Computed values

formula, symmetry, system, method, result, measured
orthorhombic AlN₄P₃, "Pmm2, no. 25", -, PBE+D3(BJ), density of states N(E) averaged over approximately E_F ± 0.2 eV 0.259 states/eV per atom, -
cubic perovskite AlBiO₃, "Pm3̄m, no. 221", -, r²SCAN+rVV10, theoretical E_gap 2.08 eV, -
rhombohedral Ge₅N₈Sn, "R3̄m, no. 166", "-2.4% biaxial strain in the (11-20) plane, other dimensions held", HSE06@PBE, theoretical E_gap 2.88 eV, -
SiWO5, Pm, +1% biaxial strain in the (001) plane, MACE-MPA-0 (machine-learned potential), average volume per atom 14.3 Å³ per atom, -
TiSn3O8, P2, -, PBE, formation energy per atom -1.80 eV/atom, -
Sc2BiSbSe4Te2, -, "sheet, +2% biaxial strain in its plane", WC, directional harmonic mean hole mass ⟨1/m_h*⟩⁻¹ 0.404 m_0, -
orthorhombic AlGaO₃, "Pnma, no. 62", -, PBE, formation energy per atom -2.24 eV/atom, -
wurtzite AsGa, "P6₃mc, no. 186", -, PBEsol, average volume per atom 23.0 Å³ per atom, AsGa (F-43m): volume 22.59 Å³/atom (diffraction)